{"compound": "calcium magnesium silicide (CaMgSi)", "space_group": "Pnma", "system": "(010) slab, 11.0 Å thick", "method": "PBE", "ionisation energy [eV]": 3.00}
{"compound": "germanium(II) sulfide (GeS)", "space_group": "R3m", "method": "PBEsol", "mean atomic volume [A^3/atom]": 19.2, "experiment": "GeS (Pnma): volume 20.54 Å³/atom (diffraction)"}
{"compound": "Co1 Cu4 Ni2 Pt1", "space_group": "P4/mmm", "method": "BLYP", "remark": "doubtful: it includes the strain energy of another functional's geometry", "ΔH_mix relative to PtCoNi₆ (P4/mmm) and PtCoCu₆ (P4/mmm) [meV per atom]": 37.17}
{"compound": "La1 O6 Sc1 Y2", "space_group": "R3", "method": "SevenNet-l3i5+D3(BJ) (machine-learned potential)", "mean atomic volume [A^3/atom]": 14.2}